crystal; space group; system; expt.; theory; remark; computed band gap [eV]
ordered ZnS₀.₆Se₀.₄; Cm, no. 8; -; -; r²SCAN; -; 2.2
Bi₂RuAlO₆; Fm3̄m, no. 225; pressurized to 4 GPa; -; GGA-PBEsol; -; 0.0
Sc₂GaY₃N₆; Cm, no. 8; -; -; GGA-PBEsol; -; 0.6
Cd3ZnSe4; P3m1; -; -; PBE+D3(BJ); -; 0.7
InCu7O4; C2/m; +0.75% biaxial strain in the (001) plane; -; HSE03; -; 0.9
antimony triselenide; Pnma, no. 62; -; band gap 1.2 eV (300 K); HSE06@PBE; -; 1.2
ordered Hf₀.₂₅Ti₀.₇₅O₂; P2/c, no. 13; ordered P2/c structure with 50% unlike-atom pairs; -; HSE03; -; 3.6
MoW2S9; Cmmm; at 2 GPa; -; GGA-PBE; -; 0.0
Nb₄CN₂; I4/mmm, no. 139; -; -; r²SCAN+rVV10; -; 0.0
SnO2; C2221; on the lattice of TiO2; unstrained SnO2 (rutile, P42/mnm): band gap 3.7 eV; HSEsol; -; 3.6
ilmenite-type lithium tantalate; R3̄, no. 148; -; LiTaO3 (R3c): band gap 4.6 eV; HSE06@PBE; -; 6.3
vacancy-ordered double perovskite Cs2SnCl6; Fm-3m; -; band gap 3.9 eV (vacancy-ordered double perovskite); WC; -; 2.7
gamma-MoNi₃; -; [010], [001] shear strain component = +1.5%; -; RPBE; -; 0.0
TiSn₃S₇Se; P3m1, no. 156; -; -; HSE; -; 0.8
ordered Ta₁.₅Nb₁.₅C₂N; Pm, no. 6; uniaxially strained by +4.5% along [001], zero transverse strain; -; GGA-PBE; -; 0.0
Y₂VAs₂O₂; P6̄m2, no. 187; pressurized to 2.5 GPa; -; r²SCAN; -; 0.0
KAgBr₂; P3̄m1, no. 164; (0001) biaxial strain, ε = +0.75%; -; HSE06@PBE; -; 3.6
Ce₂BiO₂; I4/mmm, no. 139; (100) biaxial strain, ε∥ = +3%, ε⊥ = 0; -; GGA-PBEsol; -; 0.0
lanthanum yttrium oxide; P3̄m1, no. 164; (0001) biaxial strain, ε = -1.6%; -; HSE06@PBE; -; 5.8
Rb₂TeCl₃I₃; R3m, no. 160; cell parameters taken from Cs₂TeCl₃I₃; -; PBE0@PBE; -; 3.2
Bi₃AlO₆; R3, no. 146; -; -; HSE06@PBE; -; 3.4
Ga2PAs; P3m1; -; Ga2PAs (alloy, F-43m): band gap 2.0 eV (300 K); GGA-PBE; -; 0.7
In₂ScSbSe₂Te₄; -; atomically thin sheet; -; HSE; -; 0.6
2H-tungsten ditelluride; P6₃/mmc, no. 194; -; WTe2 (1T' monolayer, Pmn21): band gap 0.06 eV (monolayer, film, ARPES); rVV10; -; 0.8
SrZn2N2; P2/m; -; SrZn2N2 (P-3m1): band gap 1.6 eV (powder); r²SCAN; -; 0.0
LuGaAl2O6; R3; -; -; HSE06@PBE; -; 5.9
Nb₂CoCuSn₂; P3m1, no. 156; uniaxially strained by +4.5% along [11̄00], zero transverse strain; -; RPBE; -; 0.0
CaMn₂PAs; P3m1, no. 156; pressurized to 4 GPa; -; r²SCAN+rVV10; -; 0.0
chalcopyrite copper aluminum disulfide; I4̄2d, no. 122; +2% [001] uniaxial strain; unstrained CuAlS2 (chalcopyrite, I-42d): band gap 3.5 eV; PW91; -; 1.6
BaHfTi₂O₇; Imma, no. 74; pressurized to 12 GPa; -; optB88-vdW; -; 2.7
SnPtS₂Se₂; Pm, no. 6; -; -; DFT-LDA; doubtful: the gap is so narrow that the bands may be crossed or inverted; 0.0
ordered Sn₀.₅Ge₀.₅O₂; I4̄m2, no. 119; +1.2% [001] uniaxial strain; -; HSE06@PBE; -; 2.6